First-principles data

SevenNet-l3i5 (machine-learned potential) gives Sc3La [P-6m2, No. 187] a lowest q = 0 optical phonon frequency ν_opt (minus sign if imaginary) of 36.27 cm^-1.
HSE06+D3(BJ) predicts that Zn2SiGeSe6 [R3, No. 146] has a hole effective mass m_h* harmonically averaged over directions of 0.345 mₑ and an energy of mixing ΔE_mix (reference states: ZnGeSe3 and ZnSiSe3, both in space group R-3) of 0.797 meV/atom.
PBEsol predicts that CaH2 [Fm-3m, No. 225] has an atomic volume of 13 Å3/atom. In experiments on CaH2 (Pnma), the volume is 12.25 Å³/atom (150 K, diffraction).
HSE06 predicts that VZrC [I-42d, No. 122] has a calculated electronic band gap of 0.0 eV.
rVV10 predicts that Sn2Ge2S2TeSe [Pm, No. 6] has an atomic volume of 27 Å3/atom.
r2SCAN gives Sc3N2 [P-3m1, No. 164] (+1% biaxial strain in the (0001) plane) an atomic volume of 14 Å3/atom.
MACE-MPA-0 (machine-learned potential) gives AlLiRb2Cl6 [Fm-3m, No. 225] a bulk modulus B of 25 GPa.
rMS-RPBEl gives GaIrO4 [Cmmm, No. 65] a N(E) within ~0.4 eV of E_F of 0.518 states/eV per atom.